{"compound": "TaVC2", "space_group": "P-6", "method": "WC", "average DOS within approximately ±0.4 eV of the Fermi level [states/eV per atom]": 0.497}
{"compound": "LaScO₃", "space_group": "P3m1, no. 156", "method": "MACE-MPA-0 (machine-learned potential)", "mean atomic volume [A^3/atom]": 14.3, "measured": "LaScO3 (Pnma): volume = 13.31 Å³/atom (diffraction)"}
{"compound": "NbW₄GeSi₉", "space_group": "I4mm, no. 107", "method": "DFT (PBE)", "calculated Eg [eV]": 0.00}
{"compound": "Sn3Si4C5Ge2", "space_group": "Cm", "system": "-0.8% biaxial strain in the (001) plane", "method": "DFT (PBEsol)", "longest center-to-vertex distance in the C coordination polyhedron [Å]": 2.400, "strain along the (001) plane normal [%]": 0.482}
{"compound": "BaSrHf₂O₆", "space_group": "P4/mmm, no. 123", "method": "r2SCAN meta-GGA", "mean atomic volume [A^3/atom]": 14.1}
{"compound": "Hf₂ZrC₃", "space_group": "I4/mmm, no. 139", "method": "WC", "calculated Eg [eV]": 0.00}
{"compound": "Ni₃PtSi₄", "space_group": "Pm, no. 6", "method": "r2SCAN meta-GGA", "lattice parameter along the a axis [Å]": 5.226, "cell parameter along the b axis [Å]": 3.414, "c [Å]": 5.706, "density ρ [g cm⁻³]": 7.887, "mean NN distance [Å]": 2.300, "interaxial angle β in the conventional cell [deg]": 90.21}
{"compound": "La₂ScFeO₆", "space_group": "R3̄, no. 148", "system": "at 20 gigapascals", "method": "PBEsol+U", "maximum atom-resolved spin moment [μ_B]": 4.026}
{"compound": "Li₂CO₃", "space_group": "C2/m, no. 12", "method": "PET-MAD-S 1.6+D3(BJ) (machine-learned potential)", "mean atomic volume [A^3/atom]": 8.6, "measured": "Li2CO3 (C2/c): volume = 9.74 Å³/atom (diffraction)"}
{"compound": "Ge₂VSbTe₅", "space_group": "P3m1, no. 156", "system": "-2.25% equibiaxial strain in (0001), other strain components zero", "method": "rev-vdW-DF2", "average DOS within approximately ±0.2 eV of the Fermi level [states/eV per atom]": 0.445, "near-EF spin polarization [%]": 91.03, "maximum atom-resolved spin moment [μ_B]": 2.085, "strain energy [meV/atom]": 10.44, "mean in-plane stress σ∥ (positive = tensile) [GPa]": -2.749}
{"compound": "WMoS₂Se₂", "space_group": "Pm, no. 6", "method": "PET-MAD-S 1.6 (machine-learned potential)", "remark": "doubtful: it includes the strain energy of another functional's geometry", "formation enthalpy [eV/atom]": -0.80}
{"compound": "WO3", "space_group": "Pm-3m", "system": "-2.4% uniaxial strain along [111]", "method": "DFT (PBE)", "lattice parameter along the a axis [Å]": 3.820, "density ρ [g cm⁻³]": 6.912, "mean NN distance [Å]": 1.910, "shortest bond length from W to its first coordination sphere [Å]": 1.910, "longest center-to-vertex distance in the W coordination polyhedron [Å]": 1.910, "⟨ε⊥⟩ [%]": 0.885, "measured": "unstrained WO3 (P21/c): density = 7.16 g/cm³; unstrained WO3 (Pm-3m): a = 3.772 Å (powder)"}
{"compound": "HfWO₅", "space_group": "Pmma, no. 51", "system": "at 10 gigapascals", "method": "PET-MAD-S 1.6 (machine-learned potential)", "remark": "without LO-TO splitting", "ω_max(Γ) [cm^-1]": 1046}
{"compound": "ZnSiN₂", "space_group": "R3̄m, no. 166", "method": "PBE+D3", "mean atomic volume [A^3/atom]": 8.6}
{"compound": "grattarolaite (Fe₃PO₇)", "space_group": "R3m, no. 160", "system": "(0001) biaxial strain, ε = +1.2%", "method": "DFT (PBE)", "remark": "not the ground state", "maximum atom-resolved spin moment [μ_B]": 3.995, "strain energy [meV/atom]": 1.556, "mean in-plane stress σ∥ (positive = tensile) [GPa]": 1.985, "measured": "unstrained Fe3PO7 (rhombohedral, R3m): ordered moment = 4.14 μB (for Fe, neutron powder diffraction)"}
{"compound": "Pt₃NiGe₂Si₂", "space_group": "Pm, no. 6", "method": "revPBE", "mean atomic volume [A^3/atom]": 15.7}
{"compound": "FeTaO4", "space_group": "F222", "method": "PET-OMat-S (machine-learned potential)", "Hill shear modulus [GPa]": 48.92, "Hill-averaged Young's modulus [GPa]": 133.7, "Γ-point frequency of the computational cell's topmost phonon branch [cm^-1]": 889.4, "polycrystalline Poisson's ratio ν (Hill average)": 0.366, "aggregate compressional wave velocity VP [km s⁻¹]": 5.973, "polycrystalline shear wave velocity [km s⁻¹]": 2.743}
{"compound": "AlF3", "space_group": "Pm-3m", "system": "+3% uniaxial strain along [001], other dimensions held", "method": "DFT (PBEsol)", "εs": 5.1, "measured": "unstrained AlF3 (R-3c): static permittivity = 6"}
{"compound": "Sn₃Ge₆Si", "space_group": "R3m, no. 160", "method": "DFT-LDA", "remark": "doubtful", "average DOS within approximately ±0.2 eV of the Fermi level [states/eV per atom]": 0.035}
{"compound": "NaCuSe", "space_group": "P4/nmm, no. 129", "system": "(110) biaxial strain, ε = +2.4%", "method": "PET-MAD-S 1.6+D3(BJ) (machine-learned potential)", "frequency of the lowest Γ-point optical mode (negative values denote imaginary frequencies) [cm^-1]": 59.57}
{"compound": "Tl₂SnCl₆", "space_group": "Fm3̄m, no. 225", "method": "DFT (PBE)", "mean atomic volume [A^3/atom]": 30.1, "measured": "volume = 27.53 Å³/atom (diffraction)"}
{"compound": "Sn₂GeSiO₈", "space_group": "Cmm2, no. 35", "method": "DFT (PBEsol)", "me* [m0]": 0.23}
{"compound": "Zn₅S₂Se₃", "space_group": "I4̄m2, no. 119", "method": "DFT (PBE)", "me* [m0]": 0.12}
{"compound": "Cr3Si-type Mo₃Pt", "method": "DFT (PBE)", "remark": "doubtful: the average over energy may be far from the value at the Fermi level itself, and can even change the other way", "average DOS within approximately ±0.2 eV of the Fermi level [states/eV per atom]": 1.065}